DFT results

formula & symmetry & case & functional & net spin moment [μ_B/atom] & experimental value \\
\hline
tetragonal Fe$_3$Co$_3$Ni & I4mm & +1.2% biaxial strain in the (110) plane & r2SCAN & 2.07 & - \\
rhombohedral LiFeF$_6$ & R-3 & - & RS-DDH & 0.38 & - \\
hexagonal iron monogermanide & P6/mmm & - & r2SCAN & 1.10 & FeGe (cubic B20, P213): saturation moment per atom = 0.5 μB \\
trigonal Ti$_2$TaV$_3$C$_4$ & P-3m1 & at 4 GPa & r²SCAN+rVV10 & 0.24 & - \\